DFT results

r²SCAN+D3(BJ)-ATM gives Y₂LuScO₆ (#187) a formation energy per atom of -3.86 eV/atom. DFT (LDA) gives SrNi₂Sb₂ (#129) (remark: doubtful: it includes the strain energy of another functional's geometry) a formation energy per atom of -0.51 eV/atom. DFT-PBEsol gives B2 HfRu (#221) a formation energy per atom of -0.79 eV/atom. As measured, HfRu (Pm-3m) has a formation enthalpy of -184 kJ/mol (by calorimetry). revTPSS gives chalcopyrite AgGaS2 (I-42d) (remark: doubtful: it includes the strain energy of another functional's geometry) a formation energy per atom of -0.44 eV/atom. When AgGaS2 (I-42d) is measured, the formation enthalpy is -302.8 kJ/mol (298 K, EMF).